First-principles data

[WC] Rh4Pt5Zn (space group P4/mmm), (101) surface, 5.4 Å film (remark: doubtful: it includes the strain energy of another functional's geometry): E_surf = 2.4 J/m²
[DFT (r2SCAN)] Sc2HfIn (space group P4/mmm), (110) surface, 4.6 Å film: near-Fermi-level density of states (DOS, window half-width ≈ 0.2 eV) = 0.964 states/eV per atom
[r²SCAN+D3(BJ)] V2Pt3Se5Te5 (space group #8): average interlayer spacing = 5.763 Å
[WC] MnSb2O6 (space group #162): maximum site-projected spin moment = 4.607 μB [experiment: MnSb2O6 (P321): ordered moment = 4.12 μB (for Mn, 6 K, neutron powder diffraction)]
[DFT (r2SCAN)] CaLa2Te3(10-10) surface (space group #164), film thickness 7.8 Å: E_surf = 1.0 J/m²
[MACE-MPA-0 (machine-learned potential)] ScRhAs (space group #189): lowest ω_opt(Γ) (< 0 if imaginary) = 70.67 cm^-1
[hybrid DFT (HSE06)] Cd3SnS4 (space group P4/mmm), neutral Sn-on-Cd antisite (site 2 of 2), 32-atom cell, from the pure elements (remark: doubtful: it includes the strain energy of another functional's geometry): energy of formation = 0.8 eV
[hybrid DFT (HSE06)] Ti3Pt (space group #223), cadmium incorporated on the titanium sublattice, 1 out of 24: near-Fermi-level density of states (DOS, window half-width ≈ 0.4 eV) = 0.741 states/eV per atom